double perovskite barium gadolinium niobate (I4/m) by r²SCANh -> net magnetization 0.70 Bohr magnetons per atom
matlockite-type strontium fluorochloride (P4/nmm) by optB86b-vdW -> mean atomic volume 19.6 Å³/atom; vs measured: volume 19.74 Å³/atom (diffraction)
nickel oxide (Fm-3m) by r²SCAN -> longitudinal wave velocity v_l 7.15 km/s, transverse acoustic velocity 3.83 km/s, Debye temperature θ_D 608 K; vs measured: longitudinal speed of sound 6.6 km/s (293 K), transverse speed of sound 3.65 km/s (298 K), Debye temperature 578 K (NaCl type, from elastic constants)
orpiment (arsenic trisulfide) (P21/c) by r²SCAN+D4 -> mean atomic volume 24.0 Å³/atom; vs measured: volume 23.38 Å³/atom (diffraction)